First-principles data

| Compound | Symmetry | Case | Functional | Result | expt. |
|---|---|---|---|---|---|
| RuLaSi | #129 | - | GGA-PBEsol | lattice parameter a 4.210 angstrom; c lattice constant 7.029 angstrom; mass density 7.147 g/cc; average nearest-neighbor distance 2.634 angstrom; shortest Ru–neighbor distance in the first coordination shell 2.415 angstrom; longest Ru bond length in the first coordination shell 2.415 angstrom | a = 4.211, c = 7.078 Å (diffraction) |
| Al5Ni3 | #123 | -2% (001) biaxial strain | GGA-PBEsol | lattice parameter a 3.761 angstrom; c lattice constant 7.110 angstrom; mass density 5.133 g/cc; average nearest-neighbor distance 2.529 angstrom; shortest Al–neighbor distance in the first coordination shell 2.485 angstrom; longest Al bond length in the first coordination shell 2.695 angstrom | - |
| Al4P2AsSb | #25 | P = 1.5 GPa | GGA-PBE | lattice parameter a 4.026 angstrom; cell parameter along the b axis 8.062 angstrom; c lattice constant 5.698 angstrom; mass density 3.291 g/cc; average nearest-neighbor distance 2.436 angstrom | - |
| V2MnCrO8 | #12 | +0.5% (001) biaxial strain | LDA | lattice parameter a 8.102 angstrom; cell parameter along the b axis 5.535 angstrom; c lattice constant 5.945 angstrom; mass density 4.197 g/cc; average nearest-neighbor distance 1.739 angstrom; shortest Cr–neighbor distance in the first coordination shell 1.889 angstrom | - |
| ZrNb2TiSi4 | Pmm2 | at 10 GPa | GGA-PBE | lattice parameter a 3.595 angstrom; cell parameter along the b axis 7.535 angstrom; c lattice constant 4.474 angstrom; mass density 5.990 g/cc; average nearest-neighbor distance 2.596 angstrom; shortest Si–neighbor distance in the first coordination shell 2.576 angstrom | - |
| AlCd2AgS4 | #31 | - | GGA-PBEsol | lattice parameter a 8.047 angstrom; cell parameter along the b axis 6.867 angstrom; c lattice constant 6.575 angstrom; mass density 4.460 g/cc; average nearest-neighbor distance 2.355 angstrom; shortest S–neighbor distance in the first coordination shell 2.260 angstrom | - |
| Zn2GeSiN4 | #7 | uniaxial strain ε = +2% along [001] | GGA-PBEsol | lattice parameter a 5.095 angstrom; cell parameter along the b axis 6.288 angstrom; c lattice constant 5.444 angstrom; mass density 5.475 g/cc; average nearest-neighbor distance 1.849 angstrom; shortest Ge–neighbor distance in the first coordination shell 1.846 angstrom | - |
| Al3Cu | #12 | uniaxial strain ε = -1.2% along [100] | GGA-PBEsol | lattice parameter a 8.873 angstrom; cell parameter along the b axis 2.809 angstrom; c lattice constant 4.812 angstrom; mass density 4.080 g/cc; average nearest-neighbor distance 2.641 angstrom; shortest Cu–neighbor distance in the first coordination shell 2.628 angstrom | - |
| V2PtCu2O7 | #74 | - | PBE+U | lattice parameter a 6.436 angstrom; cell parameter along the b axis 14.28 angstrom; c lattice constant 7.830 angstrom | - |
| SnSi4C5 | P3m1 | -1% uniaxial strain along [1-100] | GGA-PBE | lattice parameter a 3.175 angstrom; c lattice constant 13.17 angstrom; mass density 4.178 g/cc; average nearest-neighbor distance 1.913 angstrom; shortest C–neighbor distance in the first coordination shell 1.854 angstrom; longest C bond length in the first coordination shell 2.061 angstrom | - |
| TiAl2SrO6 | #155 | P = 2.5 GPa | r²SCAN | lattice parameter a 5.173 angstrom; c lattice constant 12.85 angstrom; mass density 4.774 g/cc; average nearest-neighbor distance 1.905 angstrom; shortest O–neighbor distance in the first coordination shell 1.817 angstrom; longest O bond length in the first coordination shell 1.997 angstrom | - |
| TiHf2N3 | #10 | - | GGA-PBE | lattice parameter a 5.461 angstrom; cell parameter along the b axis 3.156 angstrom; c lattice constant 7.710 angstrom; mass density 11.17 g/cc; average nearest-neighbor distance 2.207 angstrom; conventional-cell β 90.07 deg | - |